Calculated properties

compound; space group; system; functional; result; experiment
hexagonal C40 TiSi2; -; uniaxial strain ε = +0.5% along [1-100]; HSEsol; atomic volume 13.7 Å³/atom; unstrained TiSi2 (Fddd): volume 14.14 Å³/atom (diffraction)
rhombohedral Al2Zn3S5Se; R3; +1% (0001) biaxial strain; DFT (PBEsol); electron effective mass m* 0.21 m_0; -